Simulation summary

## AgZn5 in Cmmm
HSE06 hybrid DFT results
average volume per atom: 15.3 Å3/atom

## GeO2 in Fm-3m
HSE06 hybrid DFT results
average volume per atom: 8.8 Å3/atom
lab value: GeO2 (P42/mnm): volume = 9.21 Å³/atom (diffraction)

## SnNbMo2S8 in P-6m2
rev-vdW-DF2 results
average volume per atom: 19.3 Å3/atom

## tetragonal Ni3Co in I4/mmm, #139
DFT (PBEsol) results
average volume per atom: 10.4 Å3/atom